* Na2CuSb (Cmcm): HSEsol theoretical Eg^dir 1.20 eV, density 3.98 g/cc, energy above the convex hull of competing phases -14 meV atom⁻¹
* orthorhombic SrPbO3 (Pnma): DFT-HSE06 theoretical Eg^dir 1.38 eV; vs expt.: band gap = 1.76 eV (optical)
* Pb10Si6O21Cl2 (P63/m): DFT-HSE06 theoretical Eg^dir 3.89 eV
* CaGa2P2 (R-3m): DFT-HSE06 theoretical Eg^dir 1.39 eV, density 3.80 g/cc, energy above the convex hull of competing phases -28 meV atom⁻¹; vs expt.: CaGa2P2 (hexagonal, P63/mmc): density = 3.853 g/cm³ (single crystal, 200 K, X-ray density)
* KLiSiF6 (Cmc2_1): DFT-r2SCAN theoretical Eg^dir 8.61 eV
* sodium hexafluorophosphate (Cmc2_1): DFT-HSE06 theoretical Eg^dir 9.93 eV
* KSrCl3 (R-3): DFT-HSE06 theoretical Eg^dir 6.73 eV
* CdPtF6 (R-3): DFT-HSE06 theoretical Eg^dir 4.45 eV
* germanium monoselenide (Cmcm): DFT-HSE06 theoretical Eg^dir 1.13 eV; vs expt.: GeSe (Pnma): smallest direct gap = 1.15 eV (single crystal, room-temperature absorption)
* Cu2TeS3 (Cc): DFT-HSE06 theoretical Eg^dir 1.90 eV
* LiGaBO3 (P-1): DFT-HSE06 theoretical Eg^dir 5.49 eV, density 3.21 g/cc, energy above the convex hull of competing phases -25 meV atom⁻¹
* CuAlSnSe4 (I-4): HSEsol theoretical Eg^dir 1.68 eV, density 5.12 g/cc, energy above the convex hull of competing phases 12 meV atom⁻¹
* NbBrF8 (C2): DFT-HSE06 theoretical Eg^dir 5.42 eV
* Lu3YTe6 (C2/m): DFT-HSE06 theoretical Eg^dir 1.90 eV
* CsBrF4 (I4/mcm): DFT-HSE06 theoretical Eg^dir 5.50 eV, density 3.44 g/cc, energy above the convex hull of competing phases -83 meV atom⁻¹
* B1 lanthanum phosphide: DFT-HSE06 theoretical Eg^dir 0.53 eV
* MoBr2F (Cmcm): r2SCAN+U+rVV10 theoretical Eg^dir 3.28 eV
* Na3CuC4 (I-4m2): DFT-r2SCAN theoretical Eg^dir 2.05 eV
* Li5CuSbAs (Pmma): DFT-HSE06 theoretical Eg^dir 1.34 eV
* Cs2AuInI6 (I4/mmm): DFT-HSE06 theoretical Eg^dir 1.26 eV
* K4MoO4 (P-1): DFT-r2SCAN theoretical Eg^dir 1.70 eV
* PdTeI4 (P2_1/c): DFT-HSE06 theoretical Eg^dir 1.08 eV
* cesium fluoride (I4/mcm), NSP calculation: DFT-r2SCAN theoretical Eg^dir 4.89 eV
* CsYCdSe3 (Cmcm): DFT-HSE06 theoretical Eg^dir 3.14 eV; vs expt.: optical gap = 2.54 eV (for light along the 11.1 Å axis, at an unstated temperature, by optical absorption, on a single crystal)